Simulation summary

According to BEEF-vdW, AgNi2PdSn2 in Cmmm, #65 ((100) biaxial strain, ε = +2.4%) has a lowest optical phonon at the zone centre (negative if imaginary) of 18.98 cm⁻¹.
According to PET-OMat-S (machine-learned potential), SnC in Cm has a highest zone-centre vibration of the computed cell of 1089 cm⁻¹.
At the EAM (force field) level, TaW8Zr in P-1, #2 shows a shear modulus (Hill average) of 129.8 GPa, a Young's modulus (Hill average) of 335.6 GPa, a Poisson's ratio (Hill average) of 0.292, a longitudinal speed of sound in a polycrystal of 5.018 km/s, a transverse speed of sound in a polycrystal of 2.718 km/s and an elastic Debye temperature of 354.9 K.
At the TASK level, Ca2MoO5 in C2 (at 6 GPa) shows a calculated smallest direct gap of 3.960 eV.
According to MN12-SX, pentacopper silicide in P-62m, #189 has a calculated band gap of 0.0 eV.
At the r2SCAN level, Li4RaSb2 in R-3m, #166 shows a mean electron effective mass of 0.36 electron masses.
According to PBEsol, CNRu2Ta2 in Pm, #6 (remark: without LO-TO splitting) has a highest zone-center phonon frequency of 655 cm⁻¹.
At the r2SCAN level, CuSn in Cmcm, #63 shows a volume of 18 Å³ per atom. When CuSn (P63/mmc) is measured, the volume is 19.33 Å³/atom (diffraction).
According to r2SCAN, Ba2Mg2SeS3 in Pmm2 (-1% uniaxial strain along [001]) has a lowest optical phonon at the zone centre (negative if imaginary) of 49.83 cm⁻¹, a mean electronic relative permittivity of 4.726 and a long-wavelength refractive index (mean over directions) of 2.174.
At the r2SCAN level, ordered V3Mo1.5W0.5 in Amm2, #38 shows a mean distance from Mo to its 8 nearest neighbours of 2.637 Å.
At the r2SCAN+rVV10 level, lithium gallium ditelluride in P3m1, #156 shows a volume of 27 Å³ per atom.
According to r2SCAN+SOC, C5Mo2Si3 in R3m, #160 has a volume of 11 Å³ per atom.
At the SevenNet-0 (machine-learned potential) level, BrF2IPdRb2 in Pm, #6 shows a transverse speed of sound in a polycrystal of 1.127 km/s and an elastic Debye temperature of 120.0 K.
At the PBEsol level, Se2Sr in I4/mmm, #139 shows a formation energy of -1.3 eV per atom.
At the PBEsol level, KTlI2 in R3m (on the lattice of RbTlI2) shows a static dielectric constant of 11.
At the r2SCAN level, HfS2Se2V in C2/m, #12 (remark: doubtful: it includes the strain energy of another functional's geometry) shows a formation energy of -1.3 eV per atom.